First-principles data

## Mg4Ni2GaAl in No. 187
r2SCAN meta-GGA results
remark: metallic, and in good metals electrons carry most of the heat
Pugh's ductility index (B/G): 1.63
vl: 5.96 km/s
transverse wave speed cT: 3.46 km/s
mean sound speed: 3.84 km/s
θ_Debye: 449 K
amorphous limit of the lattice thermal conductivity: 1.1 W/m·K

## C7H6N4O4 in No. 2
r2SCAN+rVV10 shifted to the HSE06 gap results
index of refraction at 589 nm along a principal axis tilted 46° from a: 1.63
RI at 589 nm (22° from the c axis): 2.49
n(589 nm) at 39° from the b axis: 4.80

## AgBi2S4 in No. 227
HSE06 hybrid DFT results
calculated band-gap energy: 0.00 eV

## C6H10CuN8O6 in No. 2
r2SCAN+rVV10 results
depth of the opposite-spin VBM below the overall VBM: 1.25 eV
E_CBM(opposite spin) − E_CBM: 1.86 eV

## Li4MnSbO6 in C2
r2SCAN+U results
energy separation to the next valence band of the same spin: 1.66 eV

## CrCoRh4Ga2 in No. 123
r2SCAN meta-GGA results
bare Drude plasma energy: 2.62 eV
lowest plasmon energy: 16.89 eV
solar absorptivity of the opaque material: 43 %
visible transmittance T_vis at a film thickness of 10 nm: 19 %
spectral extent of optical hyperbolicity: 0.00 eV
absorptive part ε2 of the interband dielectric function averaged from 800 to 2500 nm: 37

## MnNiAu in Cmcm
r2SCAN meta-GGA results
highest spin moment in any atom-centred sphere: 3.91 μ_B

## Mg2IrZn6 in P42/mnm
r2SCAN meta-GGA results
E_f: -0.15 eV atom⁻¹

## C24H18N4 in No. 2
r2SCAN+rVV10 results
electron band mass: 3.00 m₀

## cubic strontium dichloride
r2SCAN+rVV10 results
Pugh's ductility index (B/G): 2.53
vl: 4.40 km/s
transverse wave speed cT: 2.24 km/s
mean sound speed: 2.51 km/s
θ_Debye: 246 K
amorphous limit of the lattice thermal conductivity: 0.54 W/m·K
expt.: longitudinal speed of sound 4.122 km/s (fluorite), transverse speed of sound 2.25 km/s (195 K, orientational average), mean speed of sound 2.52 km/s (195 K, Debye average of orientation-averaged ultrasonic speeds), Debye temperature 238.4 K (fluorite, 300 K, from elastic constants, Hill average from single-crystal constants)

## Ta3GeB in No. 63
r2SCAN meta-GGA results
per-atom electron population of the occupied B(2p) states: 2.6
centroid of the occupied B 2p PDOS (EF = 0): -3.59 eV

## Cs3OsO5 in No. 63
r2SCAN shifted to the HSE06 gap results
index of refraction for a-polarized light (589 nm): 2.19
refractive index along the b axis at 589 nm: 1.89
refractive index along the c axis at 589 nm: 1.95